Computed values

Fe4CoAl in P4/mmm | r2SCAN | net moment: 2.01 μB per atom
rhombohedral GeSe | HSE06 | computed least direct gap: 0.69 eV [measured: GeSe (Pnma): smallest direct gap 1.15 eV (single crystal, room-temperature absorption)]
PaV44 in I4/mmm | r2SCAN | volume: 13.4 Å³ per atom
MgZnGeSeBrCl3 in P3m1, start: r²SCAN | G0W0 from r2SCAN | least direct gap by G0W0 from r2SCAN: 3.85 eV | excess of the least direct gap over the band gap by G0W0 from r2SCAN: 0.26 eV